Computed values

Compound; Space group; System; measured; Method; Calculated bandgap [eV]
fluorite-type PtSn2; Fm-3m; (311) surface, 3.9 Å film; -; HSE06 hybrid DFT; 0.00
In2Ga3P4As; Imm2; -; -; r2SCAN+D4; 1.31
tetragonal Al5 Rh1 Ru4; P4/mmm; (101) surface, d_slab = 8.7 Å; -; mBEEF; 0.00
hexagonal Cs1 Sb1 Sn1; P63mc; (11-20) surface, d_slab = 6.7 Å; -; HSE06 hybrid DFT; 1.09
orthorhombic Au1 Si1 Y1; Pnma; (001) surface, d_slab = 15.4 Å; -; HSE06 hybrid DFT; 0.00
monoclinic Hf1 Sb1 Te4; C2/m; two-dimensional (2D) nanosheet, 2 layers thick; -; HSE06+D3(BJ); 0.00
monoclinic ordered GeS0.5Te0.5; P21/m; (010) surface, d_slab = 10.0 Å; -; r2SCAN meta-GGA; 0.99
monoclinic Ga4 In2 Se3 Te3; Cm; -; -; HSE06+D3(BJ); 1.54
orthorhombic Pd5 Si1 Zn2; Pbam; -; -; DFT (PBEsol); 0.00
Ir1 Mg1 Sc2; -; (110) slab, around 9 Å in thickness, indices relative to the ordered structure's axes, outermost Ir exchanged for Ru; -; HSE06 hybrid DFT; 0.00
δ2-MoN; -; -; MoN (hexagonal, ordered, P63mc): band gap 0 eV (a metal, no gap); HSE12; 0.00
tetragonal As1 Nb1 O1 Y1; P4/nmm; -; -; DFT (PBEsol); 0.00
monoclinic Ge3 S2 Sn1 Te2; Cm; -; -; HSE06 hybrid DFT; 0.41
IrSbTe; P213; (001) surface, 9.6 Å film; -; N12-SX; 0.68
monoclinic Nb3 Re1 Se8; Cm; two-dimensional (2D) nanosheet, thickness 1 layer; -; HSEsol; 0.51
Hf2Zr4Si3; Amm2; -; -; TM; 0.00
U2RhC2; I4/mmm; (001) surface, 6.2 Å film; bulk U2RhC2 (I4/mmm): band gap 0 eV (a metal, no gap); optB86b-vdW; 0.00
orthorhombic Ba2 Si1; Pnma; (001) surface, d_slab = 19.9 Å; -; HSE12s; 0.19
tetragonal Co1 In5; I4/mcm; (100) surface, d_slab = 6.9 Å; -; WC; 0.00
cubic Al3 V2; P4132; (001) surface, d_slab = 6.6 Å; -; DFT-LDA; 0.00
trigonal Co2 Cu1 Ni1; P3m1; (11-20) surface, d_slab = 3.7 Å; -; HSE06 hybrid DFT; 0.00
Ag1 In1 S3 Ti1; -; (010) slab, around 8 Å in thickness, indices relative to the ordered structure's axes, outermost In exchanged for Li; -; HISS; 1.15
tetragonal Rh5 W4 Zn1; P4/mmm; (101) surface, d_slab = 8.2 Å; -; HSEsol; 0.00
tetragonal Ni5 Se2 Si1; I4/mmm; -; -; HSEsol; 0.00
rhombohedral Ag6 Pt7; R-3m; (10-11) surface, d_slab = 4.5 Å; -; DFT-LDA; 0.00
monoclinic ordered Ga0.5Al0.5Cl2; P21/c; (001) surface, d_slab = 14.1 Å; -; r2SCAN meta-GGA; 4.87
hexagonal Ga1 Hf2 N1; P63/mmc; (10-10) surface, d_slab = 8.3 Å; -; HSE12; 0.00
rhombohedral Hf1 O3 Zn1; R-3; -; -; HSE06 hybrid DFT; 5.73
trigonal Cu2 Rh1 Sc3; P-3m1; (10-10) surface, d_slab = 3.9 Å; -; DFT (PBEsol); 0.00
monoclinic C1 Ge9; Cm; -; -; HSE03; 0.00
monoclinic Ni1 Pd1 Y4; C2/c; -; -; GAM; 0.00
tetragonal Ga1 Pd2 Y3; P4/mmm; -; -; HSE06 hybrid DFT; 0.00